DFT results

compound  space group  system  method  result  experiment
beta-aluminum titanate  -  +1.5% biaxial strain parallel to (100), zero out-of-plane strain  hybrid DFT (HSE06)  calculated smallest direct gap 4.985 eV  -
LuOPZn  R-3m  -  AM05  calculated smallest direct gap 1.026 eV  -
HfN₂Zn  R-3m  -  hybrid DFT (HSE06)  calculated smallest direct gap 2.936 eV  -
CaO₈V₂Zr  I-4m2  -  DFT (r2SCAN)  calculated smallest direct gap 2.897 eV  -
MgO₆Sc₂Sn  R3  -  SCAN+rVV10  calculated smallest direct gap 4.476 eV  -
Pt₂S₃Se₃Ti  Cm  -2.25% biaxial strain parallel to (001), zero out-of-plane strain  RS-DDH  calculated smallest direct gap 0.815 eV  -
ordered In₀.₅Ga₀.₂₅Al₀.₂₅As₀.₇₅P₀.₂₅  Cm  biaxially strained by -2% in the (001) plane  DD-RSH-CAM  calculated smallest direct gap 1.374 eV  -
2H-silver aluminate  -  +2.25% [1-100] uniaxial strain, lateral dimensions fixed  hybrid DFT (HSE06)  calculated smallest direct gap 4.098 eV  -
BrClLuScTe₂  Pmm2  biaxially strained by +1.5% in the (001) plane  LDA (VWN)  calculated smallest direct gap 0.920 eV  -
aluminum niobate  P2/c  -  SCAN0  calculated smallest direct gap 5.963 eV  -
ordered ZnS₀.₈Te₀.₂  R3m  -  DFT (r2SCAN)  calculated smallest direct gap 0.697 eV  -
ordered Sn₀.₇₅Si₀.₂₅O₂  Immm  -  B3LYP+SOC  calculated smallest direct gap 3.671 eV  -
AlBNP  P3m1  at 15 GPa  M06-2X  calculated smallest direct gap 4.875 eV  -
bismuth(III) selenide  P2₁/m  -  r2SCANh+SOC  calculated smallest direct gap 1.093 eV  Bi2Se3 (trigonal layered, R-3m): band gap = 0.2 eV (optical measurement)
Ag₂Ba₂Cl₂SeTe  P4mm  -  HISS+SOC  calculated smallest direct gap 2.497 eV; hole mass (harmonic mean over directions) 0.540 m_e; shear modulus (Hill average) 17.14 GPa; Young's modulus (Hill average) 44.49 GPa; elastic constant C11 67.59 GPa; elastic constant C12 21.29 GPa  -
CaHfO3  R-3  -  WC  calculated smallest direct gap 5.061 eV  -